DFT results

Au5Cu3 (space group I4mm, #107) by HSE03 → mean atomic volume 15.6 Å³ per atom
Sc4GeTe3 (space group Pm-3m, #221), 50% unlike-species pairs, Immm ordering by r2SCAN → mean atomic volume 24.4 Å³ per atom
Li4FeP2 (space group Immm, #71) by LDA → mean atomic volume 19.2 Å³ per atom
La5Cd2Sn (space group I4/mcm) by HSE06 → mean atomic volume 32.8 Å³ per atom
Nb6C5N (space group P-31m, #162) by r2SCAN → mean atomic volume 11.1 Å³ per atom
LuGaO3 (space group C2/m, #12) by SevenNet-l3i5 (machine-learned potential) → mean atomic volume 12.3 Å³ per atom
MnPt10 (space group C2/m) by PET-OMat-S (machine-learned potential) → mean atomic volume 15.4 Å³ per atom
aluminium (space group R-3m, #166) by PET-OMAD-S (machine-learned potential) → mean atomic volume 16.3 Å³ per atom [expt.: Al (Fm-3m): volume = 16.41 Å³/atom (diffraction)]